PET-OMat-S (machine-learned potential) run on trigonal KSc2Cl6 (P-31m, #162) finished: V/N = 30 Å³/atom
GGA-PBEsol run on cubic Ru2CoSi (F-43m, #216) finished: V/N = 12 Å³/atom
PET-MAD-S 1.6 (machine-learned potential) run on monoclinic TaNb3As2Bi2 (Cm, #8) finished: V/N = 20 Å³/atom
r²SCAN run on cubic Ba4SO3 (P-43m, #215) finished: V/N = 29 Å³/atom
PET-OMat-S (machine-learned potential) run on hcp Pd (P63/mmc) finished: V/N = 15 Å³/atom; vs experiment: Pd (Fm-3m): volume 14.75 Å³/atom (diffraction)
r²SCAN run on W6SnPb (Pm-3) finished: V/N = 17 Å³/atom
SevenNet-0 (machine-learned potential) run on trigonal PdAu3Sn6 (P3m1, #156), (0001) biaxial strain, ε = -1.6% finished: V/N = 24 Å³/atom
GGA-PBEsol run on MnAu8Cu2 (C2/m) finished: V/N = 16 Å³/atom
GGA-PBEsol run on orthorhombic Sr4In3Al (Pmm2, #25) finished: V/N = 33 Å³/atom
WC run on cubic Ba2ScBiO6 (Fm-3m, #225) finished: V/N = 15 Å³/atom
EAM (force field) run on tetragonal TiTa7 (P4/mmm, #123) finished: V/N = 18 Å³/atom
DFT-LDA run on tetragonal Li2SrGeSe4 (I-42m, #121), under an applied pressure of 1 GPa finished: V/N = 22 Å³/atom
HSE run on tetragonal LaVSe4 (I41/a, #88) finished: V/N = 27 Å³/atom
r²SCAN run on rhombohedral Mn3Fe2Co2 (R3m, #160) finished: V/N = 10 Å³/atom
r²SCAN run on CsCl-type LaP finished: V/N = 24 Å³/atom; vs experiment: LaP (Fm-3m): volume 27.18 Å³/atom (diffraction)
PET-OMat-S (machine-learned potential) run on Pd7Cd (Fm-3m) finished: V/N = 16 Å³/atom
vdW-DF-cx run on trigonal LaRuSbO6 (P312, #149) finished: V/N = 14 Å³/atom
r²SCAN run on trigonal CuGeF6 (P-31c, #163) finished: V/N = 11 Å³/atom
vdW-DF-C09 run on stannite Cu2ZnGeS4 finished: V/N = 19 Å³/atom
r²SCAN run on tetragonal MoRh6Sn (P4/mmm, #123), (001) biaxial strain, ε = -2% finished: V/N = 14 Å³/atom
GGA-PBEsol run on cubic Ag (Im-3m, #229) finished: V/N = 17 Å³/atom; vs experiment: Ag (Fm-3m): volume 16.87 Å³/atom (diffraction)
GAM run on rhombohedral CdZn3Se3Te (R3m, #160) finished: V/N = 28 Å³/atom
r²SCAN run on tetragonal Mn3Co4Ge (P4/mmm, #123) finished: V/N = 12 Å³/atom
HSE run on Rb3NbSe3Te (Cm), Cm order with 53% unlike pairs finished: V/N = 39 Å³/atom
MACE-MPA-0 (machine-learned potential) run on RuCu3Al8 (C222), +3.6% biaxial strain in the (010) plane finished: V/N = 16 Å³/atom
r²SCAN run on monoclinic MoWO5 (C2/c, #15) finished: V/N = 12 Å³/atom
GGA-PBEsol run on monoclinic K2PbCd2Te4 (C2/m, #12) finished: V/N = 34 Å³/atom
r²SCAN run on orthorhombic Ba3CdO4 (Cmmm, #65) finished: V/N = 19 Å³/atom
GGA-PBEsol run on Nb3CrC2N2 (P3m1), spins alternating (0001) planes finished: V/N = 10 Å³/atom
r²SCAN run on rhombohedral TiVN2 (R-3m, #166) finished: V/N = 9 Å³/atom
rVV10 run on orthorhombic CSe2 (Pbcn, #60) finished: V/N = 29 Å³/atom
HSE06+D3 run on triclinic C3Te8 (P-1, #2), under an applied pressure of 1 GPa finished: V/N = 28 Å³/atom